{"formula": "In3AlNP3", "sg": "P3m1, no. 156", "xc": "WC", "volume [Å³/atom]": 21.8}
{"formula": "Co2B3", "sg": "P6_3/mmc, no. 194", "xc": "HISS", "lowest optical phonon at the zone centre (negative if imaginary) [cm⁻¹]": 157.4}
{"formula": "Cs2WBr4I2", "sg": "I4/mmm, no. 139", "xc": "vdW-DF-C09", "remark": "doubtful: it includes the strain energy of another functional's geometry", "energy of formation [eV/atom]": -1.39}
{"formula": "ZnTe", "sg": "P6_422, no. 181", "case": "at 6 gigapascals", "xc": "HSE", "volume [Å³/atom]": 23.8, "experimental value": "ZnTe (F-43m) at ambient pressure: volume 28.22 Å³/atom (diffraction)"}